DFT results

Within DFT-PBEsol, Mo3W in Fm-3m is found to have a volume of 15.4 Å³/atom. Experiment gives BN (F-43m) at ambient pressure a volume of 5.91 Å³/atom (diffraction). Within DFT (LDA), BN in Fmm2 (under 4 GPa) is found to have a volume of 8.0 Å³/atom. Within DFT (LDA), CdHgSe2 in R3m is found to have a volume of 27.8 Å³/atom. antiperovskite CSc3Sn was studied in PET-OMAD-S (machine-learned potential), where its volume equals 18.0 Å³/atom. AlBGa2N4 in P-42m was studied in PET-OMat-S (machine-learned potential), where its volume equals 9.8 Å³/atom. Experimentally, IK (Fm-3m) has a volume of 43.78 Å³/atom (diffraction). NaCl-type IK was studied in DFT-PBEsol, where its volume equals 43.2 Å³/atom. In the lab, CuZn (Pm-3m) shows a volume of 12.77 Å³/atom (diffraction). B2 CuZn was studied in SevenNet-0 (machine-learned potential), where its volume equals 13.0 Å³/atom. As measured, Al2Ti (Cmmm) has a volume of 16.09 Å³/atom (diffraction). Al2Ti in I4/mmm was studied in CHGNet 0.3.0 (machine-learned potential) (remark: doubtful: it relaxed to a cell whose proportions differ from the given one's by over 8%), where its volume equals 16.1 Å³/atom.